Calculated properties

formula; symmetry; system; method; remark; result; observed
NbMoWAl; P4/mmm, tetragonal; superlattice with a 2 + 2 repeat; DFT-PBEsol; -; density of states within about 0.4 eV of the Fermi energy 0.833 states/eV per atom; -
CuNiAlB2; Cmmm, orthorhombic; superlattice with a 1 + 1 repeat; DFT-PBEsol; -; density of states within about 0.4 eV of the Fermi energy 0.309 states/eV per atom; -
CrMoGe2O4; R-3m, rhombohedral; superlattice with a 1 + 1 repeat; DFT-PBEsol; doubtful: the average over energy may be far from the value at the Fermi level itself, and can even change the other way; "density of states within about 0.4 eV of the Fermi energy 0.383 states/eV per atom; electron spin polarization in an energy window around E_F 36.71 %"; -
HfZrTi2Te8; P2/m, monoclinic; superlattice with a 2 + 2 repeat; vdW-DF-C09; -; density of states within about 0.4 eV of the Fermi energy 0.450 states/eV per atom; -
In2AsP; P4/nmm, tetragonal; superlattice with a 2 + 2 repeat; DFT-HSE06; -; density of states within about 0.4 eV of the Fermi energy 0.412 states/eV per atom; -
YSiGe; I-4m2, tetragonal; superlattice with a 1 + 1 repeat; HSE12s; -; density of states within about 0.4 eV of the Fermi energy 0.313 states/eV per atom; -
B19 WIr; Pmma, orthorhombic; -; DFT-PBEsol; -; density of states within about 0.4 eV of the Fermi energy 0.630 states/eV per atom; -
MnTe; Fm-3m; -; TM; not the ground state; "density of states within about 0.4 eV of the Fermi energy 0.626 states/eV per atom; electron spin polarization in an energy window around E_F -26.17 %; maximum spin magnetic moment on a single atom 4.156 Bohr magnetons"; MnTe (P63/mmc): ordered moment 4.35 μB (single crystal, for Mn, single-crystal neutron diffraction at 90 K)
Pd4TeS; P-6m2, hexagonal; superlattice with a 1 + 1 repeat; DFT-PBEsol; -; "density of states within about 0.4 eV of the Fermi energy 0.558 states/eV per atom; polycrystalline shear modulus in the Voigt-Reuss-Hill approximation 22.05 GPa; aggregate Young's modulus Y (VRH) 62.85 GPa; maximum phonon frequency at Γ (simulation cell) 205.3 cm-1; Hill-averaged Poisson ratio 0.425; polycrystalline longitudinal elastic wave velocity v_l 4.246 km s⁻¹"; -
Zr2Pd4ZnGa; P-3m1, trigonal; superlattice with a 1 + 1 repeat; SCAN; -; density of states within about 0.4 eV of the Fermi energy 0.521 states/eV per atom; -
B2 RuAl; Pm-3m; -; DFT-r2SCAN; -; density of states within about 0.4 eV of the Fermi energy 0.737 states/eV per atom; -
MgCdGe2P4; R3m, rhombohedral; superlattice with a 2 + 2 repeat; DFT-r2SCAN; -; density of states within about 0.4 eV of the Fermi energy 0.174 states/eV per atom; -